ordered WGe0.6Si1.4 (Fmm2, no. 42) by PBEsol -> calculated bandgap energy 0.00 eV
alpha-cristobalite silica, [001] axis strained uniaxially by +2% by HSE06@PBE -> calculated smallest direct gap 7.378 eV; vs expt.: unstrained SiO2 (P42/mnm): optical gap 8.75 eV (single crystal, 290 K, optical absorption threshold)
GaP (R-3m), at 8 GPa by PBE -> m_h* (harmonic average over directions) 0.251 mₑ; vs expt.: GaP (phase not stated) at ambient pressure: hole mass 0.6 m_e (4 K)
Ga2AlSb3 (Imm2, no. 44) by PBE -> cell parameter a 4.393 angstrom, lattice constant b 13.18 angstrom, lattice parameter c 6.209 angstrom, density ρ 4.913 g cm⁻³, average nearest-neighbour interatomic distance 2.688 angstrom
Sn2ZrTiO6 (Pmm2, no. 25), [010] axis strained uniaxially by -1.5% by r2SCAN -> average volume per atom 13.8 A^3/atom
rhombohedral tungsten disulfide, +1% equibiaxial strain in (10-10) by PBE+D3(BJ) -> lattice parameter c 18.30 angstrom, density ρ 7.760 g cm⁻³, average nearest-neighbour interatomic distance 2.405 angstrom, shortest bond length from W to its first coordination sphere 2.405 angstrom, d_max from W to its first coordination shell 2.414 angstrom, strain component in the direction normal to (10-10) -0.275 %; vs expt.: unstrained WS2 (3R, R3m): density 7.73 g/cm³; unstrained WS2 (R3m): a = 3.158, c = 18.49 Å (diffraction)
ScB5N6 (P-62m) by rev-vdW-DF2 -> average volume per atom 9.4 A^3/atom
cubic SrNbO3, +1.5% equibiaxial strain in (110) by PBE -> electronic DOS in a window of about ±0.2 eV centered on the Fermi energy 0.255 states/eV per atom, E_strain 4.988 meV per atom, ⟨σ_∥⟩ (tension positive) 4.090 GPa
Ge2BiSb3Te8, two-dimensional crystal, biaxial strain ε_∥ = +1.5% by PW91 (remark: doubtful) -> electron affinity 4.52 eV
V2W3 (C2/m, no. 12) by PBEsol -> electronic DOS in a window of about ±0.2 eV centered on the Fermi energy 0.634 states/eV per atom
ordered Al0.75Ga0.25H3 (R-3m, no. 166) by PBEsol -> VRH shear modulus G 30.52 GPa, modulus of elasticity (Hill average) 70.03 GPa, elastic stiffness coefficient c11 75.51 GPa, elastic stiffness coefficient c12 12.72 GPa, elastic stiffness coefficient c13 9.33 GPa
ordered Ge0.125Si0.875 (Pmm2, no. 25), under an applied pressure of 1 GPa by GFN1-xTB (tight binding) -> calculated smallest direct gap 0.470 eV
HfO2 (P42/nmc), +1.5% biaxial strain in the (001) plane, other dimensions held by PBE (remark: without LO-TO splitting) -> highest phonon wavenumber at q = 0 (without LO–TO splitting) 625 cm^-1; vs expt.: unstrained HfO2 (P21/c): highest zone-centre phonon 773 cm⁻¹ (Raman scattering)
cinnabar-type mercury selenide, -1% equibiaxial strain in (0001) by PBE0@PBE -> calculated smallest direct gap 1.672 eV; vs expt.: unstrained HgSe (F-43m): band gap 0.0 eV (zero-gap material)
cobalt(II) selenide (P63/mmc, no. 194), under an applied pressure of 1.5 GPa by rSCAN -> electronic DOS in a window of about ±0.2 eV centered on the Fermi energy 0.787 states/eV per atom, mean Fermi speed 3.516 10⁵ m/s
B3 beryllium selenide, shear strain of +4.5% between the [110] and [001] directions by PBEsol -> E_strain 7.163 meV per atom, shear stress 3.015 GPa